DFT results

Crystal	Space group	Case	Theory	Remark	Result	measured
SbNbTe4	-	sheet, +3% uniaxial strain in its plane, at right angles to a shortest lattice vector	DFT (PBEsol)	-	average DOS within approximately ±0.2 eV of the Fermi level 0.698 states/eV per atom; σ2D (uniaxial, tensile positive) 1.030 N/m	-
tetragonal NbRuNiSi2	I-4m2	-	SCAN	-	calculated bandgap 0.00 eV	-
cubic CuNi7	Fm-3m	-	DFT (PBEsol)	-	length of lattice vector a 6.947 Å; theoretical density 9.400 g/cc; mean NN distance 2.456 Å	-
monoclinic Au2Al2Se3Te	C2	-	PET-MAD-S 1.6+D3(BJ) (machine-learned potential)	without LO-TO splitting	highest optical phonon frequency at Γ 368 cm⁻¹	-
tetragonal HfSiO4	P-42_1m	-	MACE-MPA-0 (machine-learned potential)	-	mean atomic volume 10.1 Å³ per atom	HfSiO4 (I41/amd): volume 10.73 Å³/atom (diffraction)
SrCuOS	Cmcm	-	MACE-MPA-0 (machine-learned potential)	-	bulk modulus 54 GPa	-
monoclinic In2S3	Cc	-	DFT (PBE)	-	mean bond length between the In site and its 4 nearest neighbours 2.509 Å	-
tetragonal Hf2GeSiO8	I-4	-	WC	-	lowest ω_opt(Γ) (< 0 if imaginary) 137.1 cm⁻¹	-
BiNb2AsS4	P-3m1	-	LAK	-	average DOS within approximately ±0.2 eV of the Fermi level 0.238 states/eV per atom	-
LaYAl2O6	I-42m	at 1.5 GPa	LDA (VWN)	-	calculated bandgap 3.57 eV	-
WMoSe4	P-6m2	+1.5% biaxial strain in the (0001) plane	PET-OMAD-S+D3(BJ) (machine-learned potential)	-	lowest ω_opt(Γ) (< 0 if imaginary) 31.52 cm⁻¹	-
GaBN2	P-6m2	-	DFT-LDA	-	mean atomic volume 12.2 Å³ per atom	-
cubic NiGe	P2_13	-	PET-OMat-S (machine-learned potential)	-	energy difference ΔE with respect to the Pnma phase 122.1 meV atom⁻¹	-
tetragonal HfLiGe	I4/mmm	-	DFT (PBEsol)	-	calculated bandgap 0.00 eV	-
monoclinic InGaAl2Sb4	Cm	-	DFT (PBEsol)	-	formation energy per atom -0.10 eV/atom	-
tetragonal rutile SnO2	-	-	HSE06@PBE	-	calculated minimum direct band gap 2.678 eV	band gap 3.6 eV (bulk)
alpha-Fe2O3	R-3c	-	DFT (PBEsol)	doubtful: the run may have ended in a false, metastable or unconverged electronic or spin state	maximum local spin moment 3.474 μB	ordered moment 4.9 μB (α, for Fe, 4.2 K)
Y3InN4	R-3m	-	PBE+SOC	doubtful: it includes the strain energy of another functional's geometry	formation energy per atom -1.23 eV/atom	-
Y2ScGaN4	P4mm	-	PET-OMAD-S (machine-learned potential)	-	formation energy per atom -1.40 eV/atom	-
SnSiC2	P-4m2	-0.5% biaxial strain in the (100) plane	PET-OMat-S (machine-learned potential)	-	mean atomic volume 13.1 Å³ per atom	-
trigonal YLuO3	P3m1	-1% biaxial strain parallel to (0001)	r2SCAN meta-GGA	doubtful	effective mass of electrons 0.80 m₀	-
trigonal MgCdAsCl	P3m1	constrained to the MgZnAsCl lattice	DFT (PBEsol)	-	calculated bandgap 0.00 eV	-
rhombohedral ScAlN2	R-3m	under biaxial strain of +3.6% in the (10-10) plane, other dimensions fixed	DFT (PBE)	-	direction-averaged hole mass mh (harmonic mean) 0.476 m₀; total energy per atom referenced to zero strain 41.00 meV atom⁻¹; mean in-plane stress (negative in compression) 16.85 GPa	-
orthorhombic Zn2Hg2S3Se	Pmm2	uniaxial strain ε = +1.6% along [100]	DFT (PBE)	-	mean atomic volume 24.3 Å³ per atom	-
tetragonal RuNiAl2	P4/mmm	-0.8% biaxial strain parallel to (001)	DFT (PBE)	-	average DOS within approximately ±0.2 eV of the Fermi level 0.352 states/eV per atom; average vF 5.303 10⁵ m/s; total energy per atom referenced to zero strain 1.693 meV atom⁻¹; mean in-plane stress (negative in compression) -2.606 GPa	-
monoclinic Sn5Ge5Si6	Cm	+0.75% biaxial strain parallel to (001)	DFT (PBEsol)	-	distance from Sn to its farthest first-shell neighbor 2.760 Å; strain along the (001) plane normal -0.496 %	-
rhombohedral GeSn4	R-3m	-	MACE-MPA-0 (machine-learned potential)	-	mean atomic volume 33.2 Å³ per atom	-
tetragonal Mg3Cd2O5	I4/mmm	under biaxial strain of +2.4% in the (100) plane, other dimensions fixed	DFT (PBEsol)	-	total energy per atom referenced to zero strain 12.84 meV atom⁻¹; mean in-plane stress (negative in compression) 7.586 GPa	-
monoclinic PtNi3Ge4	Pm	-	DFT (PBE)	-	average DOS within approximately ±0.2 eV of the Fermi level 0.329 states/eV per atom	-
tetragonal Ta2O5	I4/mmm	pressurized to 5 GPa	SevenNet-l3i5 (machine-learned potential)	-	mean atomic volume 18.6 Å³ per atom	Ta2O5 (Pmmm) at ambient pressure: volume 12.73 Å³/atom (diffraction)
tetragonal PbCdTe2	P4/mmm	-	PET-OMAD-S (machine-learned potential)	-	mean atomic volume 30.3 Å³ per atom	-
trigonal Ga3AlN2As2	P3m1	-	PET-OMat-S (machine-learned potential)	-	formation energy per atom -0.21 eV/atom	-